compound & space group & system & method & volume [Å³/atom] & expt. \\
\hline
CoFePd & P3m1, no. 156 & - & EAM (force field) & 13 & - \\
CuO & P4$_{2}$/mmc, no. 131 & +2% uniaxial deformation along [100] & DFT-PBEsol & 11 & unstrained CuO (C2/c): volume 10.13 Å³/atom (diffraction) \\
C$_{6}$Nb$_{5}$Ta & P$\bar{6}$, no. 174 & - & MACE-MPA-0 (machine-learned potential) & 12 & - \\
Sc2InAl2N5 & R3m & R3m order with 25% unlike pairs & DFT-PBEsol & 10 & - \\
B2 AgMg & - & +1.5% uniaxial deformation along [110] & PET-OMAD-S (machine-learned potential) & 18 & unstrained AgMg (Pm-3m): volume 16.85 Å³/atom (diffraction) \\
2H-WSe2 & P63/mmc & at 6 GPa & PET-OMAD-S+D3(BJ) (machine-learned potential) & 18 & WSe2 (P63/mmc) at ambient pressure: volume 20.15 Å³/atom (diffraction) \\
AlGaInO$_{6}$Sc & R3, no. 146 & (0001) plane strained biaxially by +1.5% & DFT-PBEsol & 11 & - \\
Ba2AgSb & Fm-3m & +3% biaxial strain in the (001) plane & DFT-PBEsol & 36 & - \\